Compound & Space group & System & experiment & Method & Remark & Result \\
\hline
monoclinic MgPb$_3$SnS$_5$ & Cm, monoclinic & neutral Pb interstitial (Pb$_{\mathrm{i}}$), 30-atom cell, from the pure elements & - & optB86b-vdW & doubtful: it includes the strain energy of another functional's geometry & defect formation enthalpy ΔH$_f$ 2.34 eV \\
rhombohedral V$_2$O$_3$ & - & - & V2O3 (monoclinic, antiferromagnetic insulator, C2/c): band gap 0.75 eV (single crystal, optical conductivity) & HISS & doubtful & calculated E$_{gap}$ 2.10 eV \\
orthorhombic MoWSi$_2$Ge$_2$ & Cmmm, orthorhombic & - & - & hybrid DFT (HSE06) & - & electronic density of states near the Fermi level (within about 0.4 eV) 0.083 states/eV per atom \\
Ti3Ta2Nb2N7 & Cm & neutral Ta vacancy (site 1 of 2), 42-atom cell, from the pure elements & - & DFT (r2SCAN) & - & defect formation enthalpy ΔH$_f$ 2.61 eV \\